Mg2Cd5STe6 in Cm, Se substituting for Te (site 5 of 6), 1 in 12; DFT (r2SCAN); lattice constant a: 32.35 Å; lattice constant b: 4.530 Å; lattice constant c: 6.364 Å; mean distance from the doped site to its 4 nearest neighbours: 2.665 Å; change in volume per atom: -1.503 %
ordered YSc$_{1.5}$In$_{0.5}$N$_{3}$ in Pmmm, substitutional Al impurity at the In site (Al$_{\mathrm{In}}$), 1 of 4 replaced; DFT (r2SCAN); lattice constant a: 3.300 Å; lattice constant b: 4.642 Å; lattice constant c: 9.907 Å; mean distance from the doped site to its 6 nearest neighbours: 2.311 Å; change in volume per atom: -0.656 %
RhPdNiAl in F-43m, substitutional Cu impurity at the Ni site (Cu$_{\mathrm{Ni}}$), 1 of 8 replaced; DFT (r2SCAN); lattice constant a: 5.948 Å; mean distance from the doped site to its 8 nearest neighbours: 2.580 Å; change in volume per atom: 0.368 %
scandium(III) sulfide (Sc$_{2}$S$_{3}$) in P-1, substitutional Sb impurity at the S site (Sb$_{\mathrm{S}}$) (site 2 of 6), 1 of 24 replaced; DFT (r2SCAN); lattice constant a: 6.406 Å; lattice constant b: 6.439 Å; lattice constant c: 12.35 Å; mean distance from the doped site to its 4 nearest neighbours: 2.912 Å; change in volume per atom: 1.572 %
HfTiS3Se in Cm; r2SCAN+D3(BJ); lattice constant a: 13.32 Å; lattice constant b: 3.557 Å; lattice constant c: 12.31 Å
Heusler NbCo$_{2}$Al, substitutional Si impurity at the Al site (Si$_{\mathrm{Al}}$), 1 of 8 replaced; DFT (PBEsol); lattice constant a: 5.886 Å; mean distance from the doped site to its 8 nearest neighbours: 2.509 Å; change in volume per atom: -0.438 %
HgGa$_{2}$Se$_{3}$Te in P1; DFT (r2SCAN); lattice constant a: 5.883 Å; lattice constant b: 5.967 Å; lattice constant c: 6.853 Å
Hg$_{2}$Zn$_{5}$Se$_{7}$ in Imm2; hybrid DFT (HSE06); lattice constant a: 4.113 Å; lattice constant b: 28.86 Å; lattice constant c: 5.847 Å
HfNb$_{4}$N$_{5}$ in I4/m, substitutional O impurity at the N site (O$_{\mathrm{N}}$) (next to 2 Hf and 4 Nb), 1 of 20 replaced; DFT (r2SCAN); lattice constant a: 7.100 Å; lattice constant c: 4.373 Å; mean distance from the doped site to its 6 nearest neighbours: 2.370 Å; change in volume per atom: 0.243 %
Hf$_{6}$FeNi in I4/mmm; DFT (r2SCAN); lattice constant a: 4.493 Å; lattice constant c: 14.85 Å; density: 13.13 g/cm³; mean distance to the nearest neighbour: 2.828 Å; shortest distance between two atoms: 2.736 Å
ferroelectric LiTaO3 in R3c, Na substituting for Li, 1 in 8; DFT (r2SCAN); lattice constant a: 5.192 Å; lattice constant c: 13.78 Å; mean distance from the doped site to its 6 nearest neighbours: 2.305 Å; change in volume per atom: 2.042 %
Ba$_{5}$V$_{5}$O$_{14}$ in P-3m1, substitutional Ti impurity at the vanadium site (Ti$_{\mathrm{V}}$) (site 2 of 3), 1 of 5 replaced; DFT (r2SCAN); lattice constant a: 5.773 Å; lattice constant c: 12.09 Å; mean distance from the doped site to its 6 nearest neighbours: 1.994 Å; change in volume per atom: 0.482 %
ScAuAl in P-62c; DFT (r2SCAN); lattice constant a: 7.131 Å; lattice constant c: 7.536 Å; density: 8.072 g/cm³; mean distance to the nearest neighbour: 2.717 Å; mean distance from Au to its 9 nearest neighbours: 2.780 Å [experiment: a = 7.229, c = 7.242 Å (single crystal, 295 K, single-crystal X-ray diffraction)]
In8GaSn6 in R-3, Cd substituting for In (13-fold site), 1 in 16; DFT (PBEsol); lattice constant a: 8.339 Å; lattice constant c: 19.24 Å; mean distance from the doped site to its 13 nearest neighbours: 3.362 Å; change in volume per atom: -0.794 %
D019 Fe$_{3}$Sn in P6$_{3}$/mmc, substitutional W impurity at the Fe site (W$_{\mathrm{Fe}}$), 1 of 18 replaced; DFT (r2SCAN); lattice constant a: 5.516 Å; lattice constant c: 4.358 Å; mean distance from the doped site to its 12 nearest neighbours: 2.733 Å; change in volume per atom: 1.254 %
ordered W$_{0.75}$Mo$_{0.25}$S$_{0.75}$Se$_{1.25}$ in Pm, substitutional Fe impurity at the Mo site (Fe$_{\mathrm{Mo}}$), 1 of 4 replaced; r2SCAN+rVV10; lattice constant a: 5.616 Å; lattice constant b: 3.262 Å; lattice constant c: 12.94 Å; mean distance from the doped site to its 6 nearest neighbours: 2.368 Å; change in volume per atom: -0.272 %
AuAg$_{2}$In in P4/mmm; DFT (r2SCAN); lattice constant a: 4.113 Å; lattice constant c: 4.339 Å
CdSn$_{5}$O$_{6}$ in P1, substitutional Sb impurity at the Sn site (Sb$_{\mathrm{Sn}}$) (site 3 of 5), 1 of 15 replaced; r2SCAN+D3(BJ) (remark: doubtful: the cell may not be fully relaxed); lattice constant a: 5.363 Å; lattice constant b: 5.893 Å; lattice constant c: 7.403 Å; change in volume per atom: -0.669 %
weberite-type MgAg$_{2}$InF$_{7}$, substitutional Tl impurity at the In site (Tl$_{\mathrm{In}}$), 1 of 4 replaced; DFT (r2SCAN); lattice constant a: 7.492 Å; lattice constant b: 10.61 Å; lattice constant c: 7.811 Å; mean distance from the doped site to its 6 nearest neighbours: 2.175 Å; change in volume per atom: 0.742 %
Cs$_{2}$TeI$_{4}$ in I4/mmm, substitutional Sb impurity at the Te site (Sb$_{\mathrm{Te}}$), 1 of 4 replaced; DFT (r2SCAN); lattice constant a: 8.666 Å; lattice constant c: 10.11 Å; mean distance from the doped site to its 4 nearest neighbours: 3.033 Å; change in volume per atom: 0.381 %
LaNiO$_{3}$ in C2/c; DFT (PBEsol); lattice constant a: 9.166 Å; lattice constant b: 5.435 Å; lattice constant c: 5.335 Å; density: 7.463 g/cm³; mean distance to the nearest neighbour: 2.016 Å; β of the conventional cell: 124.7 ° [experiment: LaNiO3 (rhombohedral, R-3c): density = 7.219 g/cm³]
aluminum monoxycarbide (Al$_{2}$CO) in R-3m, substitutional Ge impurity at the Al site (Ge$_{\mathrm{Al}}$) (next to 6 C), 1 of 16 replaced; DFT (r2SCAN); lattice constant a: 3.074 Å; lattice constant c: 29.43 Å; mean distance from the doped site to its 6 nearest neighbours: 2.230 Å; change in volume per atom: 1.610 %
Ba$_{2}$YZrO$_{6}$ in C2/m, substitutional Cl impurity at the O site (Cl$_{\mathrm{O}}$) (5-fold site), 1 of 18 replaced; DFT (r2SCAN); lattice constant a: 10.74 Å; lattice constant b: 6.023 Å; lattice constant c: 6.115 Å; mean distance from the doped site to its 2 nearest neighbours: 2.571 Å; change in volume per atom: 2.978 %
Zn$_{3}$Al in R-3m; DFT (r2SCAN); lattice constant a: 2.817 Å; lattice constant c: 25.86 Å; density: 6.254 g/cm³; mean distance to the nearest neighbour: 2.687 Å; shortest distance between two atoms: 2.673 Å
CrV$_{2}$S$_{4}$ in P-1, substitutional P impurity at the S site (P$_{\mathrm{S}}$) (5-fold site), 1 of 16 replaced; DFT (PBEsol); lattice constant a: 3.162 Å; lattice constant b: 5.781 Å; lattice constant c: 6.273 Å; mean distance from the doped site to its 5 nearest neighbours: 2.418 Å; change in volume per atom: -0.401 %
MgAg2GeS4 in Pmn21, Pb substituting for Ag, 6.25% Pb; DFT (r2SCAN); lattice constant a: 7.690 Å; lattice constant b: 7.135 Å; lattice constant c: 6.616 Å; mean distance from the doped site to its 4 nearest neighbours: 2.825 Å; change in volume per atom: 1.457 %
RbAgHgSe$_{2}$ in C2/m; DFT (r2SCAN); lattice constant a: 14.04 Å; lattice constant b: 4.426 Å; lattice constant c: 10.06 Å; density: 5.999 g/cm³; mean distance to the nearest neighbour: 2.773 Å; β of the conventional cell: 102.2 °
MgLa$_{3}$Y$_{2}$ in P4/mmm; DFT (PBEsol); lattice constant a: 3.623 Å; lattice constant c: 14.57 Å; density: 5.373 g/cm³; mean distance to the nearest neighbour: 3.495 Å; shortest distance between two atoms: 3.419 Å
ordered In$_{0.75}$Ga$_{0.25}$As in Pmm2, substitutional Si impurity at the In site (Si$_{\mathrm{In}}$) (site 2 of 2), 1 of 12 replaced; DFT (r2SCAN); lattice constant a: 4.218 Å; lattice constant b: 8.458 Å; lattice constant c: 5.990 Å; mean distance from the doped site to its 4 nearest neighbours: 2.428 Å; change in volume per atom: -0.933 %
Na$_{2}$BeGeSe$_{4}$ in I-4; DFT (PBEsol); lattice constant a: 6.590 Å; lattice constant c: 8.745 Å; density: 3.879 g/cm³; mean distance to the nearest neighbour: 2.412 Å; mean distance from Na to its 4 nearest neighbours: 2.906 Å
5H-CaAlSi, substitutional As impurity at the Si site (As$_{\mathrm{Si}}$) (site 3 of 3), 1 of 20 replaced; DFT (r2SCAN); lattice constant a: 4.188 Å; lattice constant c: 21.93 Å; mean distance from the doped site to its 3 nearest neighbours: 2.532 Å; change in volume per atom: -0.054 %
ordered Mg$_{0.375}$Cd$_{0.375}$Zn$_{0.25}$O in Amm2; DFT (PBEsol); lattice constant a: 3.141 Å; lattice constant b: 6.317 Å; lattice constant c: 17.68 Å